We ran GGA-PBEsol on Cd2AgCu3Ge2S2Te6 (space group #1) and found that its average volume per atom is 26 Å3/atom.
When a neutral Ni-site vacancy (next to 4 Al, 5 Co and 3 Ni) in Al2Ni3Co2 (space group #12) (28-atom cell, from the pure elements) is calculated with GGA-PBEsol, the energy of formation is 1.7 eV.
We ran TM on the (100) surface of Zr3N2 (space group Immm) (9.8 Å film) (remark: doubtful: it includes the strain energy of another functional's geometry) and found that its surface energy per unit area is 2.9 J/m2.
We ran GGA-PBEsol on a neutral In-on-Al antisite (next to 4 P) in In3Al3P2As4 (space group P3m1) (48-atom cell, from the pure elements) and found that its energy of formation is 0.5 eV.
We ran r²SCAN+D3(BJ) on MoNb4Ta2C7 (space group #166) (remark: doubtful: it includes the strain energy of another functional's geometry) and found that its formation energy per atom is -0.6 eV atom⁻¹.
As measured, undoped Zn2PN3 (Cmc21) has a band gap of 3.8 eV (powder, 295 K, diffuse reflectance). When a Sb-on-P substitution in Zn2PN3 (space group #36) (8.33% Sb) is calculated with r²SCAN (remark: doubtful: the cell isn't fully relaxed), the calculated largest spacing between adjacent energy levels near the Fermi level is 2.665 eV and the calculated gap between the highest occupied and lowest unoccupied levels is 2.665 eV.
When VNbSc2O8 (space group #38) is calculated with WC (remark: doubtful), the directional harmonic mean hole mass ⟨1/mh*⟩⁻¹ is 2.490 m_e.
We ran r²SCAN on a Ga-on-Be substitution in CdBeSe2 (space group #122) (1 in 8) and found that its substitutional energy is 1.9 eV.